- KFeCl4 (I41/a): r2SCAN+rVV10 formation energy -1.59 eV per atom
- NiO$_{6}$Sr$_{2}$U (#12): r2SCAN+U density 6.92 g/cm³, energy above competing phases 25 meV/atom
- BLuPt$_{2}$ (#180): DFT (r2SCAN) shear modulus 56 GPa, Young's modulus 153 GPa
- corundum-type Mg$_{4}$Nb$_{2}$O$_{9}$: DFT (r2SCAN) electronic permittivity by r2SCAN 3.80
- OSn (#185): DFT (r2SCAN) electronic permittivity by r2SCAN 7.26
- S$_{2}$Se$_{2}$SnTl$_{4}$ (#2): hybrid DFT (HSE06) calculated least direct gap 1.94 eV
- IrMn (#141): DFT (r2SCAN) largest atomic moment 3.48 μB, magnetisation 0.00 T, size of the spin polarisation at Fermi level 0.0 %, lead of parallel spins over the best other order -273 meV per magnetic atom
- AsB$_{2}$PtSc$_{4}$ (#140): DFT (r2SCAN) (remark: the magnetic order is undecided) net magnetic moment 0.09 μB per atom
- CCaN$_{2}$ (#36): hybrid DFT (HSE06) calculated least direct gap 3.37 eV
- Pt$_{3}$SnTl$_{2}$ (#194): r2SCAN+rVV10 density 14.57 g/cm³, cohesive energy 4.64 eV/atom, states at Fermi level 0.35 per eV per atom
- BaEuO$_{4}$Si (#8): DFT (PBE) volume 16.0 Å³ per atom
- AsNi$_{6}$Si$_{2}$ (#189): DFT (PBE) net magnetic moment 0.00 μB per atom
- LaO$_{6}$PaRa$_{2}$ (#12): hybrid DFT (HSE06) volume 18.3 Å³ per atom
- Cl$_{6}$CoRe (#149): r2SCAN+U+rVV10 largest atomic moment 2.66 μB, magnetisation 0.00 T
- LiFe5O8 (P1): DFT (r2SCAN) volume 13.2 Å³ per atom [observed: LiFe5O8 (P4332): volume 10.28 Å³/atom (diffraction)]
- B$_{3}$Co$_{6}$Pr (#155): DFT (PBE) (remark: 4f moments left out) largest atomic moment 0.45 μB, magnetisation 0.13 T, size of the spin polarisation at Fermi level 28 %, lead of parallel spins over the best other order 0.0 meV per magnetic atom
- Co$_{2}$Y$_{3}$ (#58): DFT (r2SCAN) calculated band gap 0.00 eV
- BaAgS2 (C2/m): hybrid DFT (HSE06) volume 26.0 Å³ per atom
- NaBaAs (P-62m): hybrid DFT (HSE06) calculated least direct gap 1.36 eV
- Cu$_{4}$Fr$_{5}$O$_{9}$ (#71): DFT (r2SCAN) formation energy -1.01 eV per atom
- AlF$_{5}$Mn (#63): r2SCAN+U+rVV10 density 3.51 g/cm³, energy above competing phases 16 meV/atom [observed: AlF5Mn (Ama2): density 3.52 g/cm³ (pycnometry)]
- Ba4FeO5 (Pmmm): r2SCAN+U formation energy -2.59 eV per atom
- O$_{6}$SbScSr$_{2}$ (#14): DFT (r2SCAN) volume 13.0 Å³ per atom
- InNaS$_{2}$ (#141): r2SCAN+rVV10 formation energy -1.06 eV per atom